DFT results

DFT-r2SCAN predicts that ThCo₂Ni₃ [P6/mmm] has a mean atomic volume of 14 Å^3/atom.

DFT-r2SCAN gives Ba5PdGaPb [Fmmm] a mean atomic volume of 40 Å^3/atom.

DFT-r2SCAN predicts that NaZnScF₆ [P4₂nm] has a mean atomic volume of 13 Å^3/atom.

r2SCAN+U gives KMo₂TeF₅ [P4/mmm] a mean atomic volume of 19 Å^3/atom.

DFT-r2SCAN gives OsAsS [Fdd2] a mean atomic volume of 16 Å^3/atom.

DFT-r2SCAN predicts that LaBe₂H₇ [Cm] has a mean atomic volume of 9 Å^3/atom.

DFT-r2SCAN gives ZrSnB₂ [P3m1] a mean atomic volume of 15 Å^3/atom.

DFT-r2SCAN predicts that Pd₂TeO₆ [P312] has a mean atomic volume of 12 Å^3/atom.

r2SCAN+rVV10 gives RbSnF3 [R3m] a mean atomic volume of 21 Å^3/atom. In the lab, RbSnF3 (P21/c) shows a volume of 20.64 Å³/atom (296 K, diffraction).

r2SCAN+rVV10 gives Sr₃CaSiI₄ [C2/m] a mean atomic volume of 39 Å^3/atom.

r2SCANh gives CaZnOS [P3m1] a mean atomic volume of 17 Å^3/atom.

DFT-r2SCAN gives Mn₂NiPtSb₂ [I4̄2d] a mean atomic volume of 19 Å^3/atom.

DFT-r2SCAN predicts that GaMoO₃ [R3̄] has a mean atomic volume of 10 Å^3/atom.

DFT-r2SCAN predicts that hexagonal samarium sesquioxide [P3̄m1] has a mean atomic volume of 15 Å^3/atom. As measured, Sm2O3 (C2/m) has a volume of 14.97 Å³/atom (diffraction).

HSE06+D3 gives K₂LaBiSe₄ [P2/m] a mean atomic volume of 30 Å^3/atom.

DFT-PBEsol predicts that NaPd4P2 [P42/mnm] has a mean atomic volume of 15 Å^3/atom.

DFT-r2SCAN gives KFe2Se2 [C2/m] a mean atomic volume of 21 Å^3/atom.

DFT-r2SCAN predicts that BaBe₂P₂ [P3̄m1] has a mean atomic volume of 19 Å^3/atom.

DFT-PBEsol gives Rb₂LiGaF₆ [Fm3̄m] a mean atomic volume of 14 Å^3/atom. Experimentally, Rb2LiGaF6 (R-3m) has a volume of 14.17 Å³/atom (diffraction).

r2SCAN+U gives Ni9O10 [C2/m] a mean atomic volume of 9 Å^3/atom.

r2SCAN+U predicts that FeTiNbO6 [P42nm] has a mean atomic volume of 11 Å^3/atom.

r2SCAN+U predicts that LiMnVO5 [P-1] has a mean atomic volume of 12 Å^3/atom.

r2SCAN+rVV10 gives Ac2S3 [P-3m1] a mean atomic volume of 29 Å^3/atom.

DFT-r2SCAN predicts that TiMo₂C₃ [P3̄m1] has a mean atomic volume of 10 Å^3/atom.

r2SCAN+U gives LuFeF6 [Fm-3m] a mean atomic volume of 17 Å^3/atom.

DFT-r2SCAN predicts that Eu₆PbSnO₂ [Fm3̄m] has a mean atomic volume of 25 Å^3/atom.

DFT-PBE gives CoGa3 [Pnma] a mean atomic volume of 15 Å^3/atom. Experiment gives CoGa3 (P42/mnm) a volume of 15.60 Å³/atom (diffraction).

DFT-r2SCAN predicts that Na₂W₅O₁₅ [I4mm] (nonmagnetic calculation) has a mean atomic volume of 13 Å^3/atom.

DFT-PBE gives NaLa2IrO6 [P21/c] a mean atomic volume of 14 Å^3/atom. In experiments on NaLa2IrO6 (P21/c), the volume is 13.35 Å³/atom (diffraction).

DFT-r2SCAN predicts that U₂Si [Pnma] has a mean atomic volume of 20 Å^3/atom.

r2SCANh predicts that strontium titanium trioxide [R3̄] has a mean atomic volume of 13 Å^3/atom. Measurements on SrTiO3 (Pm-3m) find a volume of 11.91 Å³/atom (diffraction).

DFT-r2SCAN gives SrCa₃Pb₂ [I4̄2d] a mean atomic volume of 38 Å^3/atom.